| Compound | Symmetry | Case | experiment | Functional | Remark | Result |
|---|---|---|---|---|---|---|
| monoclinic MgB2SeS3 | Cm | ε_biax = +1.5% in the (100) plane | - | DFT (LDA) | - | volume 17 A^3/atom |
| rhombohedral In4ZnP4Se | R3m | - | - | PET-OMat-S (machine-learned potential) | - | volume 26 A^3/atom |
| SnSi5C2 | Amm2 | - | - | DFT-PBEsol | - | volume 16 A^3/atom |
| orthorhombic Rh2Cr | Immm | - | - | DFT-PBEsol | not the ground state; doubtful | average DOS within approximately ±0.2 eV of the Fermi level 1.260 states/eV per atom; mean Fermi speed 3.317 10⁵ m/s; G_H 138.6 GPa; E_VRH 358.7 GPa; ν (Hill average) 0.294; longitudinal wave velocity of the polycrystalline aggregate 6.534 km s⁻¹ |
| monoclinic WV2O8 | Cm | - | - | DFT-PBEsol | - | elastic-constant Debye temperature T_D 467.8 K |
| beta-V2O5 | P21/m | under biaxial strain of +2.4% in the (001) plane, other dimensions fixed | unstrained V2O5 (orthorhombic layered (Pmmn)): optical gap = 2.3 eV (single crystal, 300 K, transmission EELS) | HSE06+D3(BJ) | - | calculated E_g 3.0 eV |
| double perovskite LuBa2SbO6 | - | - | - | DFT-PBEsol | without LO-TO splitting | highest-frequency Γ mode without LO–TO splitting 746 1/cm |
| orthorhombic NiIrW2 | Pmm2 | -1.5% strain applied along the [100] axis | - | hybrid DFT (HSE06) | - | volume 14 A^3/atom |